{"formula": "TiTaWMo", "sg": "Cmm2", "case": "+1.6% biaxial strain in the (010) plane, other dimensions held", "xc": "PBE", "calculated Eg [eV]": 0.00}
{"formula": "ZrHf₃S₆Se₂", "sg": "Pm, No. 6", "case": "(001) biaxial strain, ε = +3%", "xc": "PBE+D3(BJ)", "maximum distance from Zr to its first-shell neighbors [Å]": 2.708, "εzz (z normal to the (001) plane) [%]": -1.298}
{"formula": "thiospinel V₂CuS₄", "case": "1.5 GPa", "xc": "HSEsol", "total magnetic moment per atom [μB/atom]": 0.43}
{"formula": "CaKCO₃F", "sg": "P6̄m2, No. 187", "experimental value": "volume = 14.34 Å³/atom (295 K, diffraction)", "xc": "PBEsol", "cell volume per atom [Å³ per atom]": 14.2}
{"formula": "Ni₄PdPtMn₂", "sg": "Pmmm, No. 47", "xc": "PBEsol", "total magnetic moment per atom [μB/atom]": 1.15}
{"formula": "AlGa₃O₆", "sg": "Cm, No. 8", "case": "-2.4% strain applied along the [010] axis", "experimental value": "Al0.5Ga1.5O3 (alloy, monoclinic beta, C2/m): band gap = 5.15 eV (film, XPS energy loss onset)", "xc": "HSE06@PBE", "calculated direct gap Eg,dir [eV]": 4.410}
{"formula": "RuWO5", "sg": "Amm2", "xc": "MACE-MPA-0 (machine-learned potential)", "cell volume per atom [Å³ per atom]": 13.6}
{"formula": "TaVC₂", "sg": "R3̄m, No. 166", "xc": "PET-OMAD-S (machine-learned potential)", "cell volume per atom [Å³ per atom]": 9.9}
{"formula": "iron carbide", "sg": "Pnma, No. 62", "case": "(001) biaxial strain, ε = -2.4%", "xc": "PBEsol", "maximum distance from Fe to its first-shell neighbors [Å]": 1.966, "εzz (z normal to the (001) plane) [%]": 2.679}
{"formula": "V₃Sb₂Se₃", "sg": "P6̄2m, No. 189", "case": "constrained to the V₃As₂Se₃ lattice", "xc": "LDA", "density of states N(E) averaged over approximately EF ± 0.2 eV [states/eV per atom]": 0.812, "electron spin polarization in an energy window around EF [%]": 39.02, "highest spin magnetic moment among all atomic sites [μ_B]": 1.153}
{"formula": "ZrHfSr₂O₆", "sg": "P4/mmm, No. 123", "case": "10 GPa", "xc": "HSE06", "calculated Eg [eV]": 5.21}
{"formula": "Pb2HfTiO6", "sg": "Pmm2", "xc": "PBEsol", "cell volume per atom [Å³ per atom]": 13.4}